Q: What does rMGGAC give for the (11-20) surface of rhombohedral Al4GaP2As3 (space group R3m, no. 160) (t_film = 4.0 Å)?
A: The ionization energy is 6.26 eV.

Task: estimate the DFT-r2SCAN result for a bromine-for-sulfur substitution (site 2 of 4) in monoclinic SnCdAg2S4 (space group Pm, no. 6) (1-in-16 replacement).
Answer: cell parameter a 6.695 Å, b 4.205 Å, c 7.283 Å, average distance from the dopant site to its 4 nearest neighbors 3.070 Å and ΔV_atom/V_atom 3.245 %

Q: What does DFT-HSE06 give for a bromine-for-zinc substitution (site 1 of 2) in black ZnP2 (1-in-16 replacement) (remark: doubtful: this method may have relaxed the cell to another structure than the given one)?
A: The calculated largest energy gap near the Fermi level is 0.694 eV, the calculated energy gap between occupied and unoccupied states is 0.582 eV, the net spin magnetic moment per cell is 1 μ_B and the largest local magnetic moment (spin contribution) is 0.320 μ_B.
In experiments on undoped ZnP2 (beta, monoclinic, P21/c), the band gap is 1.6 eV (exciton optical spectroscopy).

Task: estimate the SCAN+rVV10 result for a manganese-for-molybdenum substitution in β-MoSi2 (1-in-9 replacement).
Answer: net spin magnetic moment per cell 1 μ_B and largest local magnetic moment (spin contribution) 1.908 μ_B

Q: What does DFT-r2SCAN give for a (101)-cut slab of MgBa (about 12 Å thick, with calcium in place of the outermost barium)?
A: The work function φ is 2.96 eV.

Task: estimate the r2SCAN+SOC result for a tantalum-for-indium substitution in B2 InPd (1-in-16 replacement).
Answer: density of states within about 0.4 eV of the Fermi energy 0.404 states/eV per atom

Task: estimate the DFT-HSE06 result for tetragonal MoWBa2O8 (space group I-4, no. 82).
Answer: cell parameter a 5.638 Å and c 12.77 Å

Q: What does SG4 give for B substituting for Ge in Cu2CdGeS4 (space group I-42m) (1 in 4)?
A: The substitution energy E_sub is 0.38 eV.

Task: estimate the WC result for the (11-20) surface of trigonal Ga3BN2P2 (space group P3m1, no. 156) (t_film = 5.0 Å).
Answer: ionization energy 5.36 eV

Q: What does DFT-HSE06 give for the (010) surface of triclinic NbTa4Ti2 (space group P-1, no. 2) (t_film = 18.3 Å)?
A: The calculated bandgap is 0.00 eV.

Task: estimate the DFT-PBEsol result for the (100) surface of tetragonal GdRbTe4 (space group P4/nbm, no. 125) (t_film = 13.5 Å).
Answer: largest local magnetic moment (spin contribution) 6.986 μ_B

Q: What does PET-OMAD-S (machine-learned potential) give for Al2TeSe4 (space group I4/m)?
A: The incompressibility is 24 GPa.

Task: estimate the DFT-HSE06 result for the (100) surface of RbNbAsO5Cl (space group P4/nmm) (13.4 Å film).
Answer: mean NN distance 1.917 Å, slab thickness between the outermost nuclei 12.78 Å and separation of the closest pair of atoms 1.617 Å

Q: What does DFT-r2SCAN give for In substituting for Ge (site 7 of 9) in Sn2Ge9Si (space group P3m1) (1 in 36) (remark: doubtful: the moment doesn't fit the electron count, so bands are partly filled on this k-mesh)?
A: The net spin magnetic moment per cell is 0.506 μ_B and the largest local magnetic moment (spin contribution) is 0.025 μ_B.

Task: estimate the DFT-HSE06 result for a germanium-for-aluminum substitution (site 7 of 7) in rhombohedral Al7As5Sb2 (space group R3m, no. 160) (1-in-21 replacement) (remark: doubtful).
Answer: calculated largest energy gap near the Fermi level 0.218 eV, net spin magnetic moment per cell 0.500 μ_B and largest local magnetic moment (spin contribution) 0.062 μ_B

Task: estimate the DFT-HSE06 result for the (110) surface of cubic CaLi2Ge (space group Fm-3m, no. 225) (t_film = 13.9 Å) (remark: doubtful: it includes the strain energy of another functional's geometry).
Answer: surface energy per unit area 0.75 J/m^2

Task: estimate the DFT-HSE06 result for a neutral missing calcium atom (9-fold site) in orthorhombic Ca5Si2Bi (space group Fmmm, no. 69) (relative to the pure elements, supercell of 32 atoms) (remark: doubtful: it includes the strain energy of another functional's geometry).
Answer: defect formation enthalpy ΔHf 1.63 eV

Q: What does DFT-PBEsol give for a germanium-for-antimony substitution (8-fold site) in orthorhombic ZnCaBaSb2 (space group Cmc21, no. 36) (1-in-12 replacement) (remark: doubtful)?
A: The substitution energy E_sub is 1.09 eV.

Q: What does MACE-MPA-0+D3(BJ) (machine-learned potential) give for the (001) surface of monoclinic Ga2CdGeO6 (space group C2/c, no. 15) (t_film = 10.5 Å)?
A: The surface energy per unit area is 1.10 J/m^2.

Q: What does DFT-HSE06 give for LaAuAs (space group P3m1) (remark: doubtful: it includes the strain energy of another functional's geometry)?
A: The E_form is -1.11 eV atom⁻¹.

Task: estimate the MACE-MPA-0 (machine-learned potential) result for the (010) surface of GdSeO3Cl (space group Pnma) (7.0 Å film).
Answer: surface energy per unit area 0.35 J/m^2

Q: What does DFT-HSE06 give for a neutral Pd vacancy (5-fold site) in La2Pd3Zn4Al (space group P-4m2) (30-atom cell, from the pure elements) (remark: doubtful: it includes the strain energy of another functional's geometry)?
A: The defect formation enthalpy ΔHf is 1.67 eV.

Task: estimate the DFT-r2SCAN result for tetragonal OsThSi3 (space group I4mm, no. 107).
Answer: cell parameter a 4.242 Å, c 9.952 Å, theoretical density 9.393 g/cm3, mean NN distance 2.510 Å and separation of the closest pair of atoms 2.353 Å

Q: What does DFT-r2SCAN give for the (001) surface of orthorhombic NiMnGe (space group Pnma, no. 62) (t_film = 7.0 Å)?
A: The surface energy per unit area is 1.69 J/m^2.